As measured, GaAgTe2 (I-42d) has a thermal conductivity of 1.94 W/(m K) (polycrystal, 295 K, laser flash). When tetragonal GaAgTe2 [I-42d, #122] (temperature: 300) is calculated with DFT (r2SCAN), the κL along the highest-κ direction at 300 K (r2SCAN, BTE) is 1.74 W m⁻¹ K⁻¹, the Tr(κL)/3 of the isotopically pure material at 300 K (BTE, r2SCAN functional) is 1.74 W m⁻¹ K⁻¹, the r2SCAN BTE 4ph share of heat-carrying phonon scattering at T = 300 K is 23.7 %, the thermal-conductivity-weighted median phonon mean free path at 300 K from r2SCAN BTE calculations is 69.9 nm, the phononic thermal conductivity κph parallel to the crystallographic a axis at 300 K from the BTE at the r2SCAN level is 1.74 W m⁻¹ K⁻¹ and the lattice contribution to the thermal conductivity along b at 300 K (Boltzmann transport, r2SCAN meta-GGA) is 1.74 W m⁻¹ K⁻¹.
When monoclinic GaHgCuTe3 [Cm, #8] (temperature: 300) is calculated with r2SCAN+rVV10 (remark: without scattering by electrons), the κL along the highest-κ direction at 300 K (r2SCAN, BTE) is 2.72 W m⁻¹ K⁻¹, the Tr(κL)/3 of the isotopically pure material at 300 K (BTE, r2SCAN functional) is 2.20 W m⁻¹ K⁻¹, the phononic thermal conductivity κph parallel to the crystallographic a axis at 300 K from the BTE at the r2SCAN level is 2.00 W m⁻¹ K⁻¹, the lattice contribution to the thermal conductivity along b at 300 K (Boltzmann transport, r2SCAN meta-GGA) is 2.72 W m⁻¹ K⁻¹ and the κL,c(300 K) from DFT (r2SCAN) + phonon BTE is 1.84 W m⁻¹ K⁻¹.
When orthorhombic RuSi2 [Cmce, #64] (temperature: 300) is calculated with DFT (r2SCAN), the κL along the highest-κ direction at 300 K (r2SCAN, BTE) is 21.38 W m⁻¹ K⁻¹, the Tr(κL)/3 of the isotopically pure material at 300 K (BTE, r2SCAN functional) is 21.02 W m⁻¹ K⁻¹, the r2SCAN BTE 4ph share of heat-carrying phonon scattering at T = 300 K is 2.0 %, the thermal-conductivity-weighted median phonon mean free path at 300 K from r2SCAN BTE calculations is 65.1 nm, the phononic thermal conductivity κph parallel to the crystallographic a axis at 300 K from the BTE at the r2SCAN level is 21.38 W m⁻¹ K⁻¹ and the lattice contribution to the thermal conductivity along b at 300 K (Boltzmann transport, r2SCAN meta-GGA) is 19.62 W m⁻¹ K⁻¹.
As measured, Cu3Y3Sb4 (I-43d) has a thermal conductivity of 3.8 W/(m K) (300 K, less the electrons' part). When cubic Cu3Y3Sb4 [I-43d, #220] (temperature: 300) is calculated with r2SCAN+rVV10, the κL along the highest-κ direction at 300 K (r2SCAN, BTE) is 2.82 W m⁻¹ K⁻¹, the Tr(κL)/3 of the isotopically pure material at 300 K (BTE, r2SCAN functional) is 2.92 W m⁻¹ K⁻¹, the r2SCAN BTE 4ph share of heat-carrying phonon scattering at T = 300 K is 5.7 %, the thermal-conductivity-weighted median phonon mean free path at 300 K from r2SCAN BTE calculations is 26.8 nm, the phononic thermal conductivity κph parallel to the crystallographic a axis at 300 K from the BTE at the r2SCAN level is 2.82 W m⁻¹ K⁻¹ and the lattice contribution to the thermal conductivity along b at 300 K (Boltzmann transport, r2SCAN meta-GGA) is 2.82 W m⁻¹ K⁻¹.